Pt3C in P6322, hexagonal
functional: rSCAN
mean atomic volume: 13.5 A^3/atom

C7H7FO4 in P-1, triclinic
functional: SevenNet-0+D3(BJ) (machine-learned potential)
mean atomic volume: 10.1 A^3/atom

MnAg2SeO6 in R3, rhombohedral
functional: r2SCAN
mean atomic volume: 11.9 A^3/atom

NiPt2Hf in I4/mmm, tetragonal
functional: GAM
mean atomic volume: 15.6 A^3/atom

chalcopyrite CdSiAs2 in I-42d, at 1 GPa
functional: SCAN+rVV10
mean atomic volume: 23.3 A^3/atom

AlRh7 in Fm-3m, cubic, (001)-plane biaxial strain: -2.25%
functional: PBEsol
mean atomic volume: 13.2 A^3/atom

Mg2Pb2SSe3 in P4mm, tetragonal, (110)-plane biaxial strain: +1.5%
functional: LDA
mean atomic volume: 24.1 A^3/atom

W8Pt in I4/mmm, at 16 GPa
functional: GAM
mean atomic volume: 15.2 A^3/atom

SnWS4 in R3m
functional: rVV10
mean atomic volume: 20.9 A^3/atom

Al2Ru3Cr in Cmmm, orthorhombic
functional: SevenNet-0 (machine-learned potential)
mean atomic volume: 13.3 A^3/atom

A15 V3Pt in Pm-3n
functional: MACE-MPA-0 (machine-learned potential)
mean atomic volume: 13.9 A^3/atom
experimental value: volume = 13.89 Å³/atom (diffraction)

Pt2Co20FeMn in Amm2, orthorhombic
functional: PBEsol
mean atomic volume: 11.0 A^3/atom